Task: estimate the r2SCAN meta-GGA result for SrMg2F6 (P-31m).
Answer: lattice constant a 5.228 Å, lattice constant c 5.181 Å, density 3.389 g/cm³ and mean distance to the nearest neighbour 2.034 Å

Task: estimate the PBEsol+DMFT result for L21 MnCo2Al (biaxially strained by -1.2% in the (111) plane).
Answer: largest lasting moment of a d shell in the paramagnet 3.197 μB and largest instantaneous moment of a d shell 3.427 μB

Task: estimate the DFT (PBEsol) result for Cu6Si2N (Fm-3m).
Answer: lowest optical phonon at the zone centre (negative if imaginary) 27.26 cm⁻¹

Q: What does HSE06+D3 give for beta-GaTe (under uniaxial strain of -1.2% in the [1-100] direction)?
A: The volume is 30.8 Å³ per atom.
As measured, unstrained GaTe (C2/m) has a volume of 29.94 Å³/atom (diffraction).

Task: estimate the MS1 result for Br4 Pb1 Sr1 (P2/m).
Answer: calculated band gap 3.53 eV

Q: What does TM give for VW2 (I4/mmm) (+4.5% shear strain between [001] and [110])?
A: The density of states within about 0.2 eV of the Fermi level is 0.466 states/eV per atom, the mean Fermi velocity is 6.533 10⁵ m/s, the energy relative to the unstrained cell is 9.755 meV/atom and the shear stress is 4.822 GPa.

Task: estimate the WC+SOC result for In1 Mg2 Ta1 (P4/mmm).
Answer: density of states within about 0.2 eV of the Fermi level 0.384 states/eV per atom and mean Fermi velocity 4.624 10⁵ m/s

Q: What does rVV10 give for 3R-NbS2 (remark: without LO-TO splitting)?
A: The highest zone-center phonon is 369 cm⁻¹.
In experiments on it, the highest zone-centre phonon is 450 cm⁻¹ (3-layer polytype, Raman spectroscopy).

Q: What does DFT (PBEsol) give for Pb1 S2 Se2 Si1 (C2)?
A: The calculated smallest direct gap is 0.408 eV.

Task: estimate the r2SCAN meta-GGA result for Ga2 S2 Se1 (Imm2).
Answer: calculated band gap 1.12 eV

Q: What does DFT-LDA give for Au1 C1 N1 S1 (R3m)?
A: The hole mass (harmonic mean over directions) is 0.511 m_e.

Task: estimate the GW (G₀W₀@r2SCAN) result for β-HfNBr (R-3m).
Answer: calculated band gap 3.01 eV